Simulation summary

With r2SCAN, we obtain for Hf₇C₃ (R-3m, rhombohedral) a length of lattice vector a of 3.253 angstrom and a c-axis lattice parameter of 55.03 angstrom.

Calculations on ordered In₀.₇₅Ga₀.₂₅Te₀.₅Se₀.₅ (R3m, rhombohedral) with r2SCAN+D3(BJ) yield a length of lattice vector a of 4.109 angstrom and a c-axis lattice parameter of 51.34 angstrom.

Calculations on Ba₈Pt₅ (Amm2, orthorhombic) with r2SCAN yield a length of lattice vector a of 4.496 angstrom, a lattice constant b of 23.11 angstrom and a c-axis lattice parameter of 8.778 angstrom.

With r2SCAN, we obtain for TiIrCuAl (F-43m, cubic) a length of lattice vector a of 6.061 angstrom, a D_calc of 9.862 g/cc, an average nearest-neighbor distance ⟨dNN⟩ of 2.625 angstrom and a minimum distance between any two atoms of 2.625 angstrom.

With r2SCAN+rVV10, we obtain for Ta₂NbMoTe₈ (Imm2, orthorhombic) a length of lattice vector a of 3.667 angstrom, a lattice constant b of 27.34 angstrom and a c-axis lattice parameter of 6.350 angstrom.

Calculations on Zr₄InGeN₂ (P-6m2, hexagonal) with r2SCAN yield a length of lattice vector a of 3.298 angstrom and a c-axis lattice parameter of 14.15 angstrom.

With HSE06, we obtain for As at the Sb position in Lu₃Au₃Sb₄ (I-43d, cubic) (1 in every 16 substituted) a length of lattice vector a of 9.772 angstrom, an average distance from the dopant site to its 3 nearest neighbors of 2.669 angstrom and a relative change in volume per atom of -0.703 %.

With HSE06, we obtain for BaCo2P2O8 (P-3) a length of lattice vector a of 5.344 angstrom and a c-axis lattice parameter of 8.119 angstrom. Experiment gives it a = 5.223, c = 8.261 Å (diffraction).

With r2SCAN, we obtain for Al at the Ga position in Sc₃Rh₄Ga (R-3m, rhombohedral) (1 in every 4 substituted) a length of lattice vector a of 4.457 angstrom, a c-axis lattice parameter of 21.84 angstrom, an average distance from the dopant site to its 8 nearest neighbors of 2.708 angstrom and a relative change in volume per atom of 0.015 %.

Calculations on CuNi₂GeO₆ (R3, rhombohedral) with r2SCAN (remark: doubtful) yield a length of lattice vector a of 4.901 angstrom and a c-axis lattice parameter of 13.45 angstrom.

Calculations on SrNiAl₂ (R-3m, rhombohedral) with r2SCAN yield a length of lattice vector a of 4.193 angstrom and a c-axis lattice parameter of 17.29 angstrom.

With r2SCAN, we obtain for velikite (Cu₂HgSnS₄) a length of lattice vector a of 5.588 angstrom and a c-axis lattice parameter of 10.93 angstrom. In experiments on it, a = 5.577 Å (powder X-ray diffraction).

With r2SCAN, we obtain for Ba₂Cu₄Zn₅ (C2/m, monoclinic) a length of lattice vector a of 12.97 angstrom, a lattice constant b of 5.490 angstrom, a c-axis lattice parameter of 7.860 angstrom, a D_calc of 6.380 g/cc, an average nearest-neighbor distance ⟨dNN⟩ of 2.578 angstrom and a cell angle beta (conventional cell) of 127.3 degrees.

Calculations on BaCuTeO₆ (P312, trigonal) with r2SCAN yield a length of lattice vector a of 5.140 angstrom, a c-axis lattice parameter of 5.784 angstrom, a D_calc of 5.327 g/cc, an average nearest-neighbor distance ⟨dNN⟩ of 2.010 angstrom and a minimum distance between any two atoms of 1.923 angstrom.

With r2SCAN, we obtain for Hf₆N₂O (P-31m, trigonal) a length of lattice vector a of 5.574 angstrom and a c-axis lattice parameter of 5.112 angstrom.

With r2SCAN, we obtain for MgLaCoAl2 (P4/mmm) a length of lattice vector a of 4.574 angstrom and a c-axis lattice parameter of 4.759 angstrom.

Calculations on Sb at the W position in WAl₁₂ (Im-3, cubic) (1 in every 4 substituted) with r2SCAN yield a length of lattice vector a of 7.588 angstrom, an average distance from the dopant site to its 12 nearest neighbors of 2.935 angstrom and a relative change in volume per atom of 1.946 %.

With r2SCAN, we obtain for O at the B position in CrB-type NiB (25% O-doped) a length of lattice vector a of 3.369 angstrom, a lattice constant b of 7.564 angstrom, a c-axis lattice parameter of 2.722 angstrom, an average distance from the dopant site to its 2 nearest neighbors of 1.427 angstrom and a relative change in volume per atom of 9.147 %.

Calculations on P at the Te position (site 1 of 2) in ordered Cd₀.₈Hg₀.₂S₀.₆Te₀.₄ (Cm, monoclinic) (1 in every 6 substituted) with r2SCAN yield a length of lattice vector a of 7.452 angstrom, a lattice constant b of 4.303 angstrom, a c-axis lattice parameter of 17.96 angstrom, an average distance from the dopant site to its 4 nearest neighbors of 2.495 angstrom and a relative change in volume per atom of -2.366 %.

Calculations on KCuS (P6₃/mmc, hexagonal) with r2SCAN yield a length of lattice vector a of 3.959 angstrom and a c-axis lattice parameter of 9.491 angstrom.

With r2SCAN, we obtain for Ge at the Zn position in Zn₂PN₃ (Cm, monoclinic) (1 in every 12 substituted) a length of lattice vector a of 5.496 angstrom, a lattice constant b of 9.366 angstrom, a c-axis lattice parameter of 4.954 angstrom, an average distance from the dopant site to its 4 nearest neighbors of 2.205 angstrom and a relative change in volume per atom of 1.708 %.

Calculations on Pt at the Si position in stannite Cu₂ZnSiTe₄ (1 in every 4 substituted) with r2SCAN yield a length of lattice vector a of 6.012 angstrom, a c-axis lattice parameter of 11.74 angstrom, an average distance from the dopant site to its 4 nearest neighbors of 2.582 angstrom and a relative change in volume per atom of -0.206 %.

Calculations on Cs₂Ni₃S₄ (Fmmm, orthorhombic) with PBEsol yield a length of lattice vector a of 5.846 angstrom, a lattice constant b of 9.952 angstrom, a c-axis lattice parameter of 14.53 angstrom, a D_calc of 4.479 g/cc, an average nearest-neighbor distance ⟨dNN⟩ of 2.462 angstrom and a mean Ni–neighbor distance (4 nearest neighbors) of 2.186 angstrom. Experimentally, Cs2Ni3S4 (Fmmm) has a = 5.934 Å (on the paper's own axes).

With r2SCAN, we obtain for a Sc substitutional (site 2 of 2) in 4H hexagonal Ag (1 in every 36 substituted) a length of lattice vector a of 2.911 angstrom, a c-axis lattice parameter of 9.494 angstrom, an average distance from the dopant site to its 12 nearest neighbors of 2.920 angstrom and a relative change in volume per atom of 0.536 %.